Calculated properties

PbRuO3 (Pm-3m) by DFT (r2SCAN) -> density of states within about 0.2 eV of the Fermi energy 0.273 states/eV per atom, spin polarization around the Fermi energy -53.68 %, maximum local spin moment 1.579 μ_B
Fe7Co3Pd3Ni (P4mm), biaxial ε∥ = +3.6%, (001) plane by MACE-MPA-0 (machine-learned potential) -> cell volume per atom 12.9 A^3/atom
Bi3SbS3Te3, 2D slab, both in-plane lattice constants changed by +1% by DFT-PBE -> elastic strain energy 1.474 meV atom⁻¹, avg. in-plane σ2D (tension > 0) 0.792 N/m
TmGd2Ag3Ga8 (Immm) by PBE+U -> cell volume per atom 19.4 A^3/atom
Sb2IrCoO6 (P4mm) by hybrid DFT (HSE06) -> calculated E_gap 0.00 eV
ordered W0.5Mo0.5O3 (Cmm2), uniaxial [010] strain of +0.5% by SevenNet-l3i5 (machine-learned potential) -> elastic strain energy 0.138 meV atom⁻¹, σ_uniaxial (tensile > 0) 0.587 GPa
wurtzite magnesium telluride, uniaxial [0001] strain of +2.4% by DFT-PBE -> ε(0) 8.1; vs experiment: unstrained MgTe (β, wurtzite, P63mc): static permittivity 6.1
Ga4Se3S (P3m1) by PBE+D3(BJ) -> bulk elastic modulus 32 GPa
ScGaAlN3 (P3m1) by PET-OMat-S (machine-learned potential) -> ΔEf -1.13 eV per atom
In2Ga4AlSb7 (Imm2) by PET-OMat-S+D3(BJ) (machine-learned potential) -> θD from the mean sound velocity 230.4 K
GaAlO3 (Cm), biaxial ε∥ = +1.5%, (100) plane by MACE-MPA-0 (machine-learned potential) -> elastic strain energy 3.579 meV atom⁻¹, avg. in-plane stress (+ = tension) 3.685 GPa
YSc3InN5 (Cm), biaxial ε∥ = -1%, (010) plane by DFT-PBEsol -> unit-cell parameter a 10.67 angstrom, cell length b 3.274 angstrom, cell parameter along the c axis 7.850 angstrom, crystal density 5.687 g/cm3, mean nearest-neighbor separation 2.231 angstrom, shortest In nearest-neighbour distance 2.239 angstrom
ordered Si3.5Ge1.5C2 (Cm), uniaxial [001] strain of +3% by PBE+D3 -> cell volume per atom 14.4 A^3/atom
LaAg (Pm-3m) by r2SCAN+rVV10 -> cell volume per atom 27.3 A^3/atom; vs experiment: volume 26.58 Å³/atom (diffraction)
ordered Na0.5Li0.5S (P-3m1) by DFT-PBEsol -> average electron effective mass 0.50 m0
Ni3AgCu2Sn2 (Cmmm), biaxial ε∥ = +1.6%, (100) plane by DFT-PBE -> density of states within about 0.4 eV of the Fermi energy 0.523 states/eV per atom, elastic strain energy 2.981 meV atom⁻¹, avg. in-plane stress (+ = tension) 2.080 GPa
TaAsCl (P-3m1) by DFT-PBE (remark: doubtful: it includes the strain energy of another functional's geometry) -> total energy with respect to the P-6m2 configuration with 33% unlike-atom pairs 8.749 meV atom⁻¹
Ba3Al2Si2 (Immm), +3% biaxial strain parallel to (010), zero out-of-plane strain by PET-OMAD-S (machine-learned potential) -> elastic strain energy 13.87 meV atom⁻¹, avg. in-plane stress (+ = tension) 2.235 GPa
ordered Ga0.5Al0.5P (Cm) by DFT-PBEsol (remark: doubtful) -> average electron effective mass 0.30 m0
GdNi9Sn4 (I4/mcm) by PBE+U -> maximum local spin moment 6.930 μ_B
Co9Ag2Cu (Pm) by DFT-PBEsol -> ΔEf 0.21 eV per atom
MgCu2SiSe4 (Pmn2_1), uniaxial [100] strain of -1.5% by PET-OMat-S (machine-learned potential) -> elastic strain energy 1.060 meV atom⁻¹, σ_uniaxial (tensile > 0) -0.991 GPa
CaCd2S3 (Cmmm) by WC -> ΔEf -0.85 eV per atom
PtPdNi2Si4 (Pm), biaxial ε∥ = -0.8%, (001) plane by DFT-PBEsol -> cell volume per atom 13.2 A^3/atom